First-principles data

Formula	Space group	System	Functional	Remark	Result	measured
PbTe	Pm-3m	at 4.5 GPa	PET-MAD-S 1.6 (machine-learned potential)	-	volume 29.0 Å³/atom	PbTe (Fm-3m) at ambient pressure: volume 33.73 Å³/atom (diffraction)
Hf₂ZrSiO₈	#111	-	GGA-PBEsol	-	computed smallest direct gap 3.932 eV	-
Co₂Ni₃Pt₃Al₄	#6	-	LDA	-	net moment 0.18 μB/atom	-
C₄H₈N₃O₄As	#1	-	rev-vdW-DF2	doubtful	hole mass (harmonic mean over directions) 4.989 m_e	-
In2TeSe	P63mc	-	PET-MAD-S 1.6+D3(BJ) (machine-learned potential)	-	bulk modulus 26 GPa	-
Li2CuSbS4	Pc	-2% biaxial strain in the (001) plane	CHGNet 0.3.0 (machine-learned potential)	-	volume 21.1 Å³/atom	-
Hf₂V₇C₆	#1	-	GGA-PBEsol	-	volume 10.9 Å³/atom	-
SnSi₄C₅	#8	-	PET-OMat-S (machine-learned potential)	-	shear modulus (Hill average) 152.9 GPa; Young's modulus (Hill average) 359.3 GPa; Poisson's ratio (Hill average) 0.175; Vickers hardness (empirical estimate) 23.08 GPa; longitudinal speed of sound in a polycrystal 9.608 km/s; transverse speed of sound in a polycrystal 6.029 km/s	-
TlFeCl₆	#148	-	MS0	-	volume 24.3 Å³/atom	-
Ta₃Ag	#65	at a pressure of 8 GPa	optB88-vdW	-	computed band gap 0.00 eV	-
Cd₃S₂Te	#8	(001) plane strained biaxially by +3%	r²SCAN	-	mean electron mass 0.12 m_e	-
Ge₅Si₅C₂	#8	+0.8% [010] uniaxial strain	GGA-PBEsol	-	volume 17.6 Å³/atom	-